Computed values

formula	symmetry	case	functional	remark	result	experiment
VTe2	-	sheet	WC	-	density of states within about 0.2 eV of the Fermi level 0.681 states/eV per atom; spin polarisation near the Fermi level -20.20 %; largest spin moment on one atom 0.534 μB	-
trigonal Ge5Si7	P3m1, trigonal	-	GGA-PBEsol	-	formation energy 0.03 eV/atom	-
MoP	P63/mmc	-	MACE-MPA-0 (machine-learned potential)	-	volume 14.4 Å³/atom	MoP (P-6m2): volume 14.35 Å³/atom (diffraction)
orthorhombic lead mercury sulfide (PbHg4S5)	Imm2, orthorhombic	under biaxial strain of +2% in the (100) plane	GGA-PBE	-	longest distance from S to its first shell of neighbours 2.944 Å; strain normal to the (100) plane -1.986 %	-
Bi2As2SeTe5	-	2D form, same cell size and shape as Bi2Sb2SeTe5	HSE	doubtful	electron affinity 4.52 eV	-
FeCo2Si	Fm-3m	-	GGA-PBE	-	volume 11.2 Å³/atom	-
trigonal In6NAs5	P3m1, trigonal	-	SCAN	-	calculated band gap 0.00 eV	-
SmHfSi	I4/mmm	at 3 GPa	GGA-PBE	-	density of states within about 0.2 eV of the Fermi level 2.965 states/eV per atom; spin polarisation near the Fermi level 76.67 %; largest spin moment on one atom 5.669 μB	-
orthorhombic strontium palladium gold germanide (Sr2PdAu3Ge4)	C222, orthorhombic	-	r²SCAN	-	lattice constant a 6.378 Å; lattice constant b 10.31 Å; lattice constant c 6.394 Å; density 9.185 g/cm³; mean distance to the nearest neighbour 2.738 Å	-
indium sulfide (InS)	-	2D form	WC	-	ionization energy 6.43 eV	-
InAlGaSb3	Cm	-	GGA-PBE	-	density 4.964 g/cm³; mean distance to the nearest neighbour 2.721 Å; lattice constant a 16.66 Å; lattice constant b 4.484 Å; lattice constant c 10.74 Å; β of the conventional cell 105.9 °	-
Al6Se5S	Cm	-	r²SCAN+D3(BJ)	-	density 3.347 g/cm³; mean distance to the nearest neighbour 2.406 Å; lattice constant a 19.26 Å; lattice constant b 3.709 Å; lattice constant c 9.226 Å; β of the conventional cell 117.6 °	-
tetragonal hafnium zirconium titanium oxide (Hf2ZrTiO8)	I-42m, tetragonal	+3% biaxial strain parallel to (001), zero out-of-plane strain	GGA-PBE	-	energy relative to the unstrained cell 31.66 meV/atom; mean in-plane stress, positive in tension 14.67 GPa	-
DyZnTl	P63/mmc	-	MACE-MPA-0 (machine-learned potential)	-	volume 22.8 Å³/atom	-
monoclinic beryllium cadmium zinc telluride (BeCd4Zn3Te8)	Pm, monoclinic	-	DFT-LDA	-	calculated band gap 0.94 eV	-
trigonal LiNbO3	-	-1.5% biaxial strain parallel to (10-10), zero out-of-plane strain	PET-OMat-S (machine-learned potential)	-	energy relative to the unstrained cell 4.214 meV/atom; mean in-plane stress, positive in tension -4.229 GPa	-
trigonal indium yttrium aluminum nitride (InY2AlN4)	P3m1, trigonal	-	GGA-PBEsol	-	mean electron effective mass 0.17 m_e	-
trigonal Nb2SSe2Te	P3m1, trigonal	same cell size and shape as Mo2SSe2Te	GGA-PBEsol	-	density of states within about 0.2 eV of the Fermi level 1.144 states/eV per atom	-
triclinic Mg4SnGeSi2N8	P1, triclinic	-	PET-OMAD-S (machine-learned potential)	-	lowest optical phonon at the zone centre (negative if imaginary) 148.7 cm⁻¹	-
Hf3S2Se2Te2	-	2D form, -0.5% equibiaxial in-plane strain	r²SCAN	-	density of states within about 0.2 eV of the Fermi level 0.120 states/eV per atom	-
YPbPI2	P-6m2	at 6 GPa	DFT-LDA	-	calculated band gap 0.00 eV	-
trigonal ZrSn4S8Se2	P3m1, trigonal	-	PET-MAD-S 1.6+D3(BJ) (machine-learned potential)	-	volume 23.5 Å³/atom	-
hexagonal niobium sulfide (Nb3S4)	P6_3/m, hexagonal	-	r²SCAN	-	elastic constant C33 195.0 GPa; elastic constant C44 69.39 GPa; Poisson's ratio (Hill average) 0.255; longitudinal speed of sound in a polycrystal 5.794 km/s; transverse speed of sound in a polycrystal 3.324 km/s; elastic Debye temperature 408.2 K	-
rocksalt MgS	Fm-3m, cubic	uniaxial [001] strain of -0.5%	WC	-	calculated band gap 2.58 eV	-
alpha-quartz SiO2	-	under biaxial strain of -1% in the (0001) plane	GGA-PBE	-	energy relative to the unstrained cell 0.707 meV/atom; mean in-plane stress, positive in tension -0.880 GPa	-
tetragonal Gd-Fe-Ga compound GdFe4Ga8	I4/mmm, tetragonal	-	PBE+U	-	lattice constant a 8.752 Å; lattice constant c 5.070 Å	-
rhombohedral Al4AsSb3	R3m, rhombohedral	-	r²SCAN	without LO-TO splitting	highest zone-center phonon frequency 359 cm-1	-
cubic V-Fe compound V3Fe	Fm-3m, cubic	-	GGA-PBEsol	-	volume 11.9 Å³/atom	-
FeCo	R-3m	-	GGA-PBEsol	-	density 8.796 g/cm³; mean distance to the nearest neighbour 2.476 Å; lattice constant a 2.492 Å; lattice constant c 12.09 Å; mean distance from the Co site to its 12 nearest neighbours 2.484 Å	FeCo (wairauite, Pm-3m): density 8.23 g/cm³ (calculated from X-ray cell)
NiFe	P2/m	+1.5% shear strain between [100] and [010]	GGA-PBE	-	calculated band gap 0.00 eV	-
tetragonal Ag6O2ClI	P4/mmm, tetragonal	-	MACE-MPA-0 (machine-learned potential)	-	formation energy -0.21 eV/atom	-
orthorhombic CrCoF2Cl2	Cmmm, orthorhombic	-	DFT-LDA	-	formation energy -1.42 eV/atom	-